First-principles data

SOGGA11 run on chalcopyrite As2SnZn finished: average volume per atom = 25.5 Å³/atom [experiment: volume 25.04 Å³/atom (diffraction)]
HSE06@PBE run on trigonal GaInSe2 (P3m1) finished: computed E_gap = 1.14 eV
optPBE-vdW run on CsCl-type AuTm (Pm-3m) finished: near-Fermi-level density of states (DOS, window half-width ≈ 0.2 eV) = 4.073 states/eV per atom, avg. Fermi velocity vF = 1.112 10⁵ m/s, spin polarization around the Fermi energy = -84.63 %, highest spin moment of any atom = 1.308 μB
DFT (PBEsol) run on rhombohedral AuHfN(11-20) surface (R-3m), slab thickness = 10.5 Å finished: E_vac − E_CBM = 3.92 eV
r2SCAN+rVV10 run on tetragonal AlMgPt2(100) surface (I4/mmm), slab thickness = 8.2 Å finished: work function = 4.58 eV
DFT (PBEsol) run on tetragonal CaGeIr2Si (I4mm) finished: lowest ω_opt(Γ) (< 0 if imaginary) = 124.3 1/cm
DFT (PBEsol) run on Ti3MoGa2 (Cmmm) finished: average volume per atom = 15.3 Å³/atom
r2SCAN+SOC run on tetragonal GaNTi3(101) surface (P4/mbm), slab thickness = 13.5 Å finished: work function = 3.33 eV